- Ta2Ge [I4/mmm]: r2SCAN+SOC volume 17.0 Å³ per atom
- VWAl [I4mm]: rev-vdW-DF2 volume 14.8 Å³ per atom
- Zr6PtSb2 [P-62m], +3.6% biaxial strain in the (11-20) plane: PBEsol calculated band gap 0.00 eV
- Hg2Te2SeS3 [Cm]: MACE-MPA-0+D3(BJ) (machine-learned potential) (remark: doubtful: it relaxed to a cell whose proportions differ from the given one's by over 8%) highest zone-centre vibration of the computed cell 311.4 cm⁻¹
- Mg2HgZnTe3Se [Pm]: r2SCAN+D3(BJ) (remark: doubtful: it includes the strain energy of another functional's geometry) formation energy -0.74 eV per atom
- W2Re [Cmmm]: PBEsol volume 15.3 Å³ per atom
- CsLiZnO2 [I-4m2]: PET-OMAD-S (machine-learned potential) volume 14.8 Å³ per atom
- MgZn3Te4 [Amm2]: r2SCAN calculated smallest direct gap 1.933 eV [measured: MgZn3Te4 (alloy, F-43m): band gap 2.4 eV (UV-vis-NIR transmittance)]
- Ca2LaNbO6 [I4/m]: BEEF-vdW volume 14.9 Å³ per atom
- Zr4GaSnC2 [P-6m2]: PET-OMAD-S (machine-learned potential) formation energy -0.85 eV per atom
- AlP [P42/mnm], -3% uniaxial strain along [001]: evGW@r2SCAN calculated smallest direct gap 3.425 eV [measured: unstrained AlP (phase not stated): smallest direct gap 3.62 eV (77 K)]
- TiCu2Sb [P4/mmm]: r2SCAN+SOC density of states within about 0.2 eV of the Fermi level 0.423 states/eV per atom, mean Fermi velocity 4.787 10⁵ m/s
- rhombohedral BiFeO3 [R3c], -3% biaxial strain in the (0001) plane: HSE06 lowest optical phonon at the zone centre (negative if imaginary) 87.51 cm⁻¹
- TaAgCu2 [P4/mmm]: PBEsol resistivity at 300 K 23.4 μΩ cm
- Pb3Hg2Se3Te2 [Cm], on the lattice of Cd3Hg2Se3Te2: evGW0@r2SCAN calculated band gap 0.89 eV
- β-W, +2.4% biaxial strain in the (110) plane: r2SCAN density of states within about 0.2 eV of the Fermi level 0.305 states/eV per atom, energy relative to the unstrained cell 29.13 meV/atom, mean in-plane stress, positive in tension 11.63 GPa
- 1T-VS2 [P-3m1], +2.4% uniaxial strain along [11-20]: LDA (remark: doubtful; without LO-TO splitting) highest zone-center phonon frequency 436 cm⁻¹ [measured: unstrained VS2 (P-3m1): highest zone-centre phonon 390 cm⁻¹ (powder, 5 K, far-infrared absorption in a CsI pellet)]
- MoS3 [Imma], +2% biaxial strain in the (001) plane, other dimensions held: GFN1-xTB (tight binding) lowest optical phonon at the zone centre (negative if imaginary) -33.19 cm⁻¹
- NbRuIrCo [Pmmm], at 6 GPa: r2SCAN lowest optical phonon at the zone centre (negative if imaginary) 149.6 cm⁻¹
- BaPAs [P21/m]: HSE06 volume 27.5 Å³ per atom
- Laves phase RbBi2: MACE-MPA-0 (machine-learned potential) volume 38.1 Å³ per atom
- HgCN2 [P21/c], -3% biaxial strain in the (010) plane: r2SCAN+rVV10 lowest optical phonon at the zone centre (negative if imaginary) 29.20 cm⁻¹
- ordered Ta0.5Nb0.5P [Pmm2], -1.5% biaxial strain in the (010) plane: r2SCAN lattice constant a 3.281 Å, lattice constant b 3.372 Å, lattice constant c 11.26 Å, density 8.954 g/cm³, mean distance to the nearest neighbour 2.515 Å, shortest distance from Ta to its first shell of neighbours 2.502 Å
- BaSrGe4Sb4 [P2/m]: r2SCAN+rVV10 density 5.748 g/cm³, mean distance to the nearest neighbour 2.901 Å, lattice constant a 7.407 Å, lattice constant b 4.285 Å, lattice constant c 9.448 Å, β of the conventional cell 105.1 °
- Mg2La4TlGaN2 [I4/mmm]: optPBE-vdW calculated band gap 0.00 eV
- Mo2Ni [I4/mcm]: HSE06 volume 13.8 Å³ per atom
- W2IrCuAl2 [F222]: HSE06 formation energy -0.11 eV per atom
- Al4NP2As [R3m]: r2SCAN (remark: doubtful) lattice constant c 36.71 Å
- Ga2Al4N3As3 [Cm], +1.6% uniaxial strain along [100]: PBEsol lattice constant a 13.54 Å, lattice constant b 3.530 Å, lattice constant c 8.402 Å, density 4.412 g/cm³, mean distance to the nearest neighbour 2.087 Å, shortest distance from N to its first shell of neighbours 1.876 Å
- SrLaAgGe [F-43m]: MACE-MPA-0 (machine-learned potential) (remark: without LO-TO splitting) highest zone-center phonon frequency 125 cm⁻¹
- Cd3S2Se [Cmc21]: LDA calculated band gap 0.72 eV
- CsRbSn2F6 [Pm], on the lattice of CsRbGe2F6: DD-r2SCANH calculated smallest direct gap 4.370 eV